{"formula": "Ta₄CuPtAl₄", "sg": "Amm2, #38", "xc": "DFT-HSE06", "formation energy from the elements [eV/atom]": -0.41}
{"formula": "ordered Cd₀.₂₅Zn₀.₇₅Se", "sg": "Pm, #6", "xc": "DFT-PBEsol", "min. optical phonon freq. at Γ (imag. as negative) [cm-1]": 37.70}
{"formula": "BaMgAsH", "sg": "P3m1", "xc": "DFT-PBEsol", "mean high-frequency relative permittivity": 8.689, "n_avg (long-wavelength limit, mean over directions)": 2.948}
{"formula": "TaMoN", "sg": "P4/nmm", "xc": "DFT-r2SCAN", "bulk resistivity at room temperature [micro-ohm cm]": 12.7}
{"formula": "ordered In₀.₇₅Ga₀.₂₅P", "sg": "Amm2, #38", "case": "fixed In₃GaAs₄ cell", "xc": "DFT-HSE06", "calculated VBM–CBM gap [eV]": 0.84, "lab value": "In0.75Ga0.25P (P63mc): band gap = 1.6 eV (nanostructure, 10 K, photoluminescence assigned to band-to-band emission)"}
{"formula": "Rb₄I₃BrF₄", "sg": "Amm2, #38", "case": "under uniaxial strain of +1% in the [001] direction", "xc": "MACE-MPA-0+D3(BJ) (machine-learned potential)", "E(ε) − E(0) [meV/atom]": 0.534, "applied uniaxial stress (σ > 0 for tension) [GPa]": 0.521}
{"formula": "CsNdS2", "sg": "P63/mmc", "case": "at 1 GPa", "xc": "DFT-PBEsol", "magnetic moment per atom [μ_B/atom]": 0.75}
{"formula": "CaPdGa₂Sn", "sg": "I4mm, #107", "xc": "DFT-r2SCAN", "D(E) averaged from about 0.2 eV below to about 0.2 eV above E_F [states/eV per atom]": 0.340}